Task: estimate the r²SCAN+rVV10 result for LiSn3 (Pm-3m).
Answer: modulus of elasticity in shear 9 GPa and elastic modulus (E) 24 GPa

Q: What does r²SCAN+rVV10 give for NbGeSb (P4/nmm)?
A: The modulus of elasticity in shear is 95 GPa and the elastic modulus (E) is 232 GPa.

Task: estimate the r2SCAN meta-GGA result for Ag24RuSb7O32 (P1).
Answer: modulus of elasticity in shear 21 GPa and elastic modulus (E) 58 GPa

Q: What does r2SCAN meta-GGA give for KBi2CuS4 (Cmc21)?
A: The modulus of elasticity in shear is 20 GPa and the elastic modulus (E) is 49 GPa.

Task: estimate the r²SCAN+rVV10 result for Tb2Pt6Al (C2/m).
Answer: modulus of elasticity in shear 60 GPa and elastic modulus (E) 162 GPa

Task: estimate the r²SCAN+rVV10 result for CoAl5 (I4/mcm).
Answer: modulus of elasticity in shear 57 GPa and elastic modulus (E) 146 GPa

Q: What does r²SCAN+rVV10 give for ordered CdTe0.5Se0.25S0.25 (I-4)?
A: The modulus of elasticity in shear is 14 GPa and the elastic modulus (E) is 40 GPa.

Task: estimate the r2SCAN meta-GGA result for 2H-ZnSe.
Answer: modulus of elasticity in shear 30 GPa and elastic modulus (E) 77 GPa
When ZnSe (F-43m) is measured, the shear modulus is 29.1 GPa and the Young's modulus is 70 GPa (polycrystal, CVD).

Task: estimate the r2SCAN meta-GGA result for AgCr3O8 (C2/m).
Answer: modulus of elasticity in shear 29 GPa and elastic modulus (E) 75 GPa

Task: estimate the r2SCAN meta-GGA result for NaRh4Ge6 (I-42m).
Answer: modulus of elasticity in shear 64 GPa and elastic modulus (E) 166 GPa

Task: estimate the r2SCAN meta-GGA result for Hf5NbC6 (C2/m).
Answer: modulus of elasticity in shear 205 GPa and elastic modulus (E) 487 GPa

Task: estimate the r²SCAN+U result for Ni15FeSi8O32 (C2/m).
Answer: modulus of elasticity in shear 108 GPa and elastic modulus (E) 278 GPa

Task: estimate the DFT (PBEsol) result for Sc5Ru3 (P63/mcm).
Answer: modulus of elasticity in shear 41 GPa and elastic modulus (E) 110 GPa

Task: estimate the r2SCAN meta-GGA result for Mn2GeO4 (Imma).
Answer: modulus of elasticity in shear 60 GPa and elastic modulus (E) 160 GPa

Q: What does r2SCAN meta-GGA give for MnFeCo2 (P4/mmm)?
A: The modulus of elasticity in shear is 118 GPa and the elastic modulus (E) is 293 GPa.

Q: What does r2SCAN meta-GGA give for La3Sn (Pm-3m)?
A: The modulus of elasticity in shear is 24 GPa and the elastic modulus (E) is 61 GPa.

Q: What does r²SCAN+rVV10 give for Li2BaAu (R3m)?
A: The modulus of elasticity in shear is 12 GPa and the elastic modulus (E) is 31 GPa.

Q: What does r²SCAN+rVV10 give for Pb2BiAsTe2 (C2/c)?
A: The modulus of elasticity in shear is 31 GPa and the elastic modulus (E) is 76 GPa.

Q: What does r2SCAN meta-GGA give for ordered In0.5GaAl0.5O3 (Pna21)?
A: The modulus of elasticity in shear is 73.4 GPa and the elastic modulus (E) is 194 GPa.

Task: estimate the r2SCAN meta-GGA result for CuCdAsO4 (Cmcm).
Answer: modulus of elasticity in shear 34 GPa and elastic modulus (E) 93 GPa

Q: What does r²SCAN+rVV10 give for Ca2Au3Pb2 (R-3m)?
A: The modulus of elasticity in shear is 24 GPa and the elastic modulus (E) is 64 GPa.

Q: What does r²SCAN+U give for ordered PbZr0.2Ti0.8O3 (Cmm2)?
A: The modulus of elasticity in shear is 47 GPa and the elastic modulus (E) is 119 GPa.

Q: What does r2SCAN meta-GGA give for YbAlB4 (Pbam)?
A: The modulus of elasticity in shear is 158 GPa and the elastic modulus (E) is 364 GPa.

Task: estimate the r²SCAN+rVV10 result for Y3IrO (Cmcm).
Answer: modulus of elasticity in shear 43 GPa and elastic modulus (E) 112 GPa

Task: estimate the DFT (PBEsol) result for ScGe3 (Cmcm).
Answer: modulus of elasticity in shear 60 GPa and elastic modulus (E) 146 GPa

Task: estimate the r2SCAN meta-GGA result for Nb3Co (Pm-3n).
Answer: modulus of elasticity in shear 82 GPa and elastic modulus (E) 214 GPa

Task: estimate the r²SCAN+U+rVV10 result for NiGeTeO6 (P42nm).
Answer: modulus of elasticity in shear 111 GPa and elastic modulus (E) 285 GPa

Q: What does r²SCAN+rVV10 give for Ba3In4Bi4 (Immm)?
A: The modulus of elasticity in shear is 12 GPa and the elastic modulus (E) is 31 GPa.

Q: What does r2SCAN meta-GGA give for Ce2Co3Ge5 (Ibam)?
A: The modulus of elasticity in shear is 67 GPa and the elastic modulus (E) is 165 GPa.

Task: estimate the r2SCAN meta-GGA result for Ca3CePt4 (I4/mmm).
Answer: modulus of elasticity in shear 30 GPa and elastic modulus (E) 80 GPa

Q: What does r2SCAN meta-GGA give for Ta6W3Ru (P21/m)?
A: The modulus of elasticity in shear is 88 GPa and the elastic modulus (E) is 236 GPa.

Task: estimate the r2SCAN meta-GGA result for Rh4GaSi3 (Pm).
Answer: modulus of elasticity in shear 96 GPa and elastic modulus (E) 249 GPa